Calculated properties

a CoCu$_{2}$(1 1 0) slab in No. 12 (thickness t = 4.7 Å) was studied in r²SCAN, where its theoretical band gap equals 0.0 eV. a CaBi$_{2}$(0 0 1) slab in No. 63 (thickness t = 4.5 Å) was studied in optB88-vdW, where its theoretical band gap equals 0.0 eV. Measurements on bulk CaBi2 (Cmcm) find a band gap of 0 eV (a metal, no gap). a layered alpha-LiAlO$_{2}$(11$\bar{2}$0) slab (thickness t = 8.4 Å) was studied in r²SCAN, where its theoretical band gap equals 4.2 eV. an In$_{3}$PAsSb(1 0 0) slab in No. 44 (thickness t = 8.7 Å) was studied in GGA-PBE, where its theoretical band gap equals 0.6 eV. Within GGA-PBE, HfTiS$_{4}$ in No. 10 (remark: doubtful: the gap is so narrow that the bands may be crossed or inverted) is found to have a theoretical band gap of 0.1 eV. a TiCoSi(10$\bar{1}$0) slab in No. 189 (thickness t = 10.4 Å) was studied in GGA-PBE, where its theoretical band gap equals 0.0 eV. A (110)-oriented film of Cs$_{2}$PtBr$_{6}$ (~8 Å thick, outermost Br replaced by F) was studied in HSE, where its theoretical band gap equals 2.9 eV. Within HSE06@PBE, SnGeO$_{4}$ in No. 65 is found to have a theoretical band gap of 2.3 eV. Within GGA-PBEsol, SnGeTe2 in Cm is found to have a theoretical band gap of 0.2 eV. Within PBE+D3(BJ), a sheet of ZnPS3 in C2/m (1 layer) is found to have a theoretical band gap of 2.2 eV. Experimentally, bulk ZnPS3 (C2/m) has a band gap of 3.5 eV. a ScYN$_{2}$(1 1 0) slab in No. 123 (thickness t = 11.7 Å) was studied in GGA-PBE (remark: doubtful: so small a gap may close between the k-points), where its theoretical band gap equals 0.0 eV. Within PBE+D3(BJ), a 2D sheet of GeSe$_{2}$ in No. 164 (4 monolayers) is found to have a theoretical band gap of 0.0 eV. Experimentally, bulk GeSe2 (amorphous) has an optical gap of 2.2 eV (optical absorption). Within r²SCAN, a CoP$_{2}$(1 0 0) slab in No. 14 (thickness t = 10.1 Å) is found to have a theoretical band gap of 0.1 eV. When bulk CoP2 (P21/c) is measured, the band gap is 0.34 eV (powder, temperature dependence of resistivity). a ScGaAlN$_{3}$(11$\bar{2}$0) slab in No. 156 (thickness t = 6.4 Å) was studied in HSE03, where its theoretical band gap equals 2.8 eV. Within GGA-PBE, Ta2CP in P4/mmm is found to have a theoretical band gap of 0.0 eV. Within GGA-PBE, a MgInAlO$_{4}$(11$\bar{2}$0) slab in No. 160 (thickness t = 8.2 Å) is found to have a theoretical band gap of 1.9 eV.